DFT results

## CsCNS (Pnma, #62)
PBEsol results
V/N: 25.6 A^3/atom
experiment: volume 26.31 Å³/atom (diffraction)

## NaLaHfZrO6 (I-4, #82)
MACE-MPA-0 (machine-learned potential) results
V/N: 13.7 A^3/atom

## Na2ZnGeO4 (C2/m, #12)
PBE results
V/N: 10.8 A^3/atom
experiment: Na2ZnGeO4 (Pc): volume 13.26 Å³/atom (diffraction)

## PdPt3Ge4 (Pm, #6)
LDA results
V/N: 15.9 A^3/atom

## NbW2 (Fmmm, #69)
PET-OMat-S (machine-learned potential) results
V/N: 16.8 A^3/atom

## HfSi2N4 (P2_1/m, #11)
GFN1-xTB (tight binding) results
V/N: 12.8 A^3/atom

## CsPbBr2Cl (P4/mmm, #123)
PBEsol results
V/N: 38.9 A^3/atom

## InAlN2 (P3m1)
LDA results
V/N: 12.7 A^3/atom

## CsRbNaScF6 (F-43m, #216)
LDA results
V/N: 15.2 A^3/atom

## InGaAlN3 (P2_1, #4)
PET-OMat-S+D3(BJ) (machine-learned potential) results
V/N: 12.3 A^3/atom

## TiW (Cmmm, #65)
EAM (force field) results
V/N: 16.8 A^3/atom

## NiCuIn (P3m1, #156)
LDA results
V/N: 13.4 A^3/atom

## Ti2NbN3 (I4/mmm, #139)
PET-OMAD-S (machine-learned potential) results
V/N: 9.7 A^3/atom

## LaMnSi2 (Cmcm, #63)
PET-OMat-S (machine-learned potential) results
V/N: 18.6 A^3/atom
experiment: volume 18.86 Å³/atom (293 K, diffraction)

## In3Al2As2Sb3 (Imm2)
PBE results
V/N: 31.1 A^3/atom

## Zr2PtNi (P2_1/m, #11)
MACE-MPA-0 (machine-learned potential) results
V/N: 18.2 A^3/atom

## WVN2 (P-3m1)
PBE results
V/N: 9.5 A^3/atom

## ordered MgSn0.5Ge0.5O3 (R3, #146)
MACE-MPA-0 (machine-learned potential) results
V/N: 10.8 A^3/atom

## ordered Cd0.5Zn0.5GeO3 (R3, #146)
MACE-MPA-0 (machine-learned potential) results
V/N: 11.1 A^3/atom

## B2 BeCo
MACE-MPA-0 (machine-learned potential) results
V/N: 8.7 A^3/atom
experiment: volume 8.85 Å³/atom (diffraction)

## Ga6AsSb5 (Cm, #8)
PET-OMat-S (machine-learned potential) results
V/N: 28.9 A^3/atom

## AlMo (P2/m, #10)
SevenNet-0 (machine-learned potential) results
V/N: 15.8 A^3/atom

## AlB2-type niobium diboride (P6/mmm, #191)
PBEsol results
V/N: 9.1 A^3/atom

## Li2TaNbO6 (R3)
PBE results
V/N: 10.9 A^3/atom

## Zn3Se2S (Imm2, #44)
Stillinger-Weber (force field) results
V/N: 21.9 A^3/atom

## LiMnAsO4 (Pnma)
r²SCAN results
remark: not the ground state
V/N: 11.5 A^3/atom

## MgSn3PbSe3Te2 (Cm, #8)
PBE results
V/N: 29.5 A^3/atom

## Ga2CS (R3m, #160)
PBE results
V/N: 16.9 A^3/atom

## Cu3In2AlO6 (C2/m, #12)
SevenNet-0 (machine-learned potential) results
V/N: 12.8 A^3/atom

## hafnium germanate (HfGeO4) (Ima2, #46)
MACE-MPA-0+D3(BJ) (machine-learned potential) results
V/N: 26.9 A^3/atom
experiment: HfGeO4 (I41/a): volume 10.34 Å³/atom (diffraction)

## La3AgGeS7 (P6_3, #173)
SCAN results
V/N: 23.3 A^3/atom

## Be3La2As4 (P-6m2, #187)
MACE-MPA-0 (machine-learned potential) results
V/N: 24.5 A^3/atom